* SrCa3Ge2O8 (Pm): rigid-ion Morse (force field) average volume per atom 12 Å³/atom
* chalcopyrite copper gallium diselenide, +1.6% uniaxial deformation along [100]: CHGNet 0.3.0+D3(BJ) (machine-learned potential) average volume per atom 22 Å³/atom; vs observed: unstrained CuGaSe2 (I-42d): volume 21.76 Å³/atom (293 K, diffraction)
* Cs2AgAuTiS4 (C222), P = 0.5 GPa: DFT-HSE06 average volume per atom 28 Å³/atom
* Pd8NiPt (Cmmm): DFT-PBEsol average volume per atom 14 Å³/atom
* SrRu2O6 (P-31m): HISS average volume per atom 13 Å³/atom
* BaGa2Se2Te2 (Cccm): PET-OMAD-S (machine-learned potential) average volume per atom 31 Å³/atom
* SrCuGa (P4/nmm): DFT-PBEsol average volume per atom 23 Å³/atom
* BaO (P63/mmc): PET-OMAD-S (machine-learned potential) average volume per atom 24 Å³/atom
* InGa3NAs3 (Amm2): DFT-HSE06 average volume per atom 21 Å³/atom
* Mg2ScPd2 (C2/m), +0.8% uniaxial deformation along [001]: HISS+SOC (remark: doubtful: it relaxed to a cell whose proportions differ from the given one's by over 8%) average volume per atom 18 Å³/atom
* GaAl3N2P2 (Pm), +4.5% uniaxial deformation along [001]: DFT-PBEsol average volume per atom 15 Å³/atom
* BeCa3O4 (I-42m): MACE-MPA-0 (machine-learned potential) (remark: doubtful: it relaxed to a cell whose proportions differ from the given one's by over 8%) average volume per atom 14 Å³/atom
* SbSeCl (P63mc): DFT (LDA) average volume per atom 26 Å³/atom
* Ca3SeC3 (P-6m2): DFT-PBEsol average volume per atom 18 Å³/atom
* trigonal selenium, P = 6 GPa: r²SCAN+rVV10 average volume per atom 22 Å³/atom; vs observed: Se (P3121) at ambient pressure: volume 26.10 Å³/atom (diffraction)
* Mg2KGaS4 (I-42m): PET-MAD-S 1.6 (machine-learned potential) average volume per atom 23 Å³/atom
* D022 VNi3: PET-OMat-S (machine-learned potential) average volume per atom 11 Å³/atom; vs observed: volume 11.31 Å³/atom (diffraction)
* NbRu3 (P63/mmc): DFT-r2SCAN average volume per atom 15 Å³/atom
* TaIrRhZn (I-4m2), +1.5% uniaxial deformation along [001]: PET-OMat-S (machine-learned potential) average volume per atom 15 Å³/atom
* In3BAsSb3 (R3m): DFT-HSE06 average volume per atom 29 Å³/atom
* In4BAs2PSb2 (Cm): DFT (LDA) average volume per atom 26 Å³/atom
* In3AlAs2Sb2 (Pmm2), +2% uniaxial strain along [010]: PET-OMAD-S (machine-learned potential) average volume per atom 30 Å³/atom
* hafnium diselenide (R-3m), P = 4 GPa: PET-OMAD-S+D3(BJ) (machine-learned potential) average volume per atom 21 Å³/atom
* Rb2ZnCl4 (I4/mmm): vdW-DF-cx average volume per atom 27 Å³/atom; vs observed: Rb2ZnCl4 (Pnma): volume 30.21 Å³/atom (diffraction)